DFT results

At the r2SCAN meta-GGA level, Mn2RuGe (F-43m, #216) shows a density of 8.71 g/cm³, an energy above competing phases of 33 meV/atom, a cohesive energy of 4.38 eV/atom and a states at Fermi level of 0.64 per eV per atom.

At the HSE06 hybrid DFT level, CaLu2HfO6 (P-1, #2) shows a calculated band gap of 4.41 eV.

When WO2 (P21/c) is measured, the volume is 11.09 Å³/atom (diffraction). At the r2SCAN+U level, WO2 (P42/mnm, #136) shows a volume of 11.7 Å³/atom.

According to r2SCAN meta-GGA, pyrite-type OsTe2 has a density of 11.07 g/cm³, an energy above competing phases of 15 meV/atom and a cohesive energy of 4.35 eV/atom.

According to HSE06+D3, VPSe3 (R-3, #148) has a calculated least direct gap of 2.79 eV and a density of 5.05 g/cm³.

As measured, Ta2O5 (Amm2) has a band gap of 4.0 eV (powder, diffuse reflectance). According to HSE06 hybrid DFT, λ-Ta2O5 has a calculated least direct gap of 3.75 eV.

At the HSE06 hybrid DFT level, CaMgSe2 (P3m1, #156) shows a magnetic moment of 0.00 μB/atom.

According to HSEsol, Cs2RbI3 (P-3m1, #164) has a volume of 53.6 Å³/atom.